DFT results

At the DFT-PBE level, YLaO3 [P-3m1] (+3.38% shear deformation between [11-20] and [1-100]) shows an average distance from each atom to its closest neighbor of 2.356 Å, a min. La–1NN distance of 2.318 Å and a longest La–neighbour distance in the first coordination sphere of 2.744 Å.

At the MACE-MPA-0 (machine-learned potential) level, TaHfSrBaO6 [F-43m] shows a Voigt–Reuss–Hill shear modulus of 75.16 GPa, a Hill-averaged Young's modulus of 194.1 GPa, an elastic stiffness coefficient c11 of 290.3 GPa, an elastic stiffness coefficient c12 of 87.02 GPa, an elastic stiffness coefficient c44 of 61.32 GPa and a VRH Poisson's ratio of 0.291.

At the LAK level, ordered BaZr0.5Ti0.5O3 [Pmm2] (+1.5% uniaxial deformation along [001], cell otherwise fixed) (remark: doubtful) shows a m_e* of 0.92 m0.

At the PBEsol+SOC level, ordered PbS0.5Se0.5 [P4/mmm] (+2.4% biaxial strain parallel to (110)) shows a volume of 28.1 Å³ per atom.

According to PET-MAD-S 1.6+D3(BJ) (machine-learned potential), β-Y2Si2O7 [C2/m] (+1.5% biaxial strain parallel to (001)) has a volume of 13.1 Å³ per atom. In experiments on unstrained Y2Si2O7 (C2/m), the volume is 12.91 Å³/atom (100 K, diffraction).

According to MACE-MPA-0 (machine-learned potential), Ti2CO6 [C222] has a volume of 15.2 Å³ per atom.

According to DFT-PBE, CdGeAs2 [Amm2] (-2% biaxial strain parallel to (001)) has a longest Ge–neighbour distance in the first coordination sphere of 2.688 Å and a relative change in the (001) interplanar spacing of 2.465 %.

At the DFT-PBEsol level, chalcopyrite AgGaS2 [I-42d] (started as Cc) (remark: without LO-TO splitting) shows a highest optical phonon frequency at Γ of 350 1/cm. As measured, it has a highest zone-centre phonon of 368 cm⁻¹ (a transverse E mode).

According to DFT-r2SCAN, InY2N3 [P-3m1] (keeping the Sc2InN3 lattice) has a Voigt–Reuss–Hill shear modulus of 159.4 GPa, a Hill-averaged Young's modulus of 413.0 GPa, an elastic stiffness coefficient c11 of 558.6 GPa, an elastic stiffness coefficient c12 of 225.8 GPa and an elastic stiffness coefficient c13 of 241.2 GPa.

According to DFT-r2SCAN, CoPtMn2 [C2/m] (at p = 7.5 GPa) has a N(E) within ~0.2 eV of E_F of 1.366 states/eV per atom and a mean Fermi velocity ⟨v_F⟩ of 2.805 10⁵ m/s.

At the PET-OMat-S (machine-learned potential) level, Lu2Sc6CN [Fm-3m] shows a volume of 20.3 Å³ per atom.

At the PET-MAD-S 1.6 (machine-learned potential) level, ordered Hg0.2Zn0.8S0.6Se0.4 [Cm] (+2% biaxial strain parallel to (0001), zero out-of-plane strain) shows an E_strained − E_unstrained of 7.691 meV/atom and a half-trace of the in-plane stress tensor (compression negative) of 2.675 GPa.

At the rVV10 level, BiSbSe3 [R3m] (+0.5% biaxial strain parallel to (0001)) shows an E_strained − E_unstrained of 0.345 meV/atom and a half-trace of the in-plane stress tensor (compression negative) of 0.390 GPa.

According to DFT-PBE, ordered Mg0.5Zn0.5O [R-3m] has a lowest zone-center optical phonon frequency (negative if imaginary) of 151.6 1/cm and a direction-averaged optical dielectric constant of 4.067.

At the DFT-r2SCAN level, ordered Ge0.25Si0.75 [P2/m] (+0.8% biaxial strain parallel to (001)) shows a lowest zone-center optical phonon frequency (negative if imaginary) of 84.46 1/cm.

According to DFT-PBE, an isolated sheet of SnO (uniaxially strained by +2.4% along a shortest lattice vector) (remark: doubtful) has a m_e* of 1.01 m0.